DFT results

Calculations on the (101) surface of Ac2CoN2 (I4/mmm) with PBEsol yield a work function of 2.44 eV.

Calculations on monoclinic W6Ge (C2/m) (spin polarisation off) with r2SCAN yield a density of 16.86 g/cm³, a cohesive energy of 7.29 eV/atom and a states at Fermi level of 0.36 per eV per atom.

With r²SCAN+rVV10, we obtain for InNbF8 (P21/c) a net moment of 0.00 μB per atom.

With HSE06, we obtain for CaSeO4 (C2/c) a calculated least direct gap of 2.95 eV and a calculated band gap with spin-orbit coupling of 2.95 eV.

With r2SCAN, we obtain for monoclinic MoCu2O5 (C2/m) a density of 4.72 g/cm³, an energy above competing phases of 31 meV/atom and a cohesive energy of 4.85 eV/atom.

With r2SCAN, we obtain for rhombohedral Ru3Co (R-3m) (remark: the magnetic order is undecided) a net moment of 0.47 μB per atom.

With r2SCAN, we obtain for Sc2Fe3Si3 (C2/m) an energy of formation of -0.54 eV per atom.

With LDA, we obtain for NaCl-type thorium nitride a volume of 16.6 Å³ per atom. Measurements on it find a volume of 17.07 Å³/atom (diffraction).

With r2SCAN, we obtain for hexagonal Nb2NiN3 (P6_3/mcm) a density of 7.82 g/cm³, an energy above competing phases of 96 meV/atom, a cohesive energy of 6.17 eV/atom and a states at Fermi level of 0.07 per eV per atom.

Calculations on gamma-trisilicon tetranitride (compare: structure) with PBEsol yield a volume in PBEsol of 8.29 Å³ per atom and a formation energy in PBEsol of -1.141 eV per atom. Experiment gives Si3N4 (Fd-3m) a formation enthalpy of -776 kJ/mol (powder, oxide melt drop solution calorimetry). Experiment gives Si3N4 (P63/m) a volume of 10.39 Å³/atom (150 K, diffraction).

With r²SCAN+U+rVV10, we obtain for triclinic Fe3Si4O12 (P1) a density of 3.47 g/cm³.

Calculations on orthorhombic Pd7Mn13Si (Imm2) with r2SCAN (remark: the magnetic order is undecided) yield a largest atomic moment of 3.93 μB, a magnetisation of 0.15 T, a size of the spin polarisation at Fermi level of 1 % and a lead of parallel spins over the best other order of -249 meV per magnetic atom.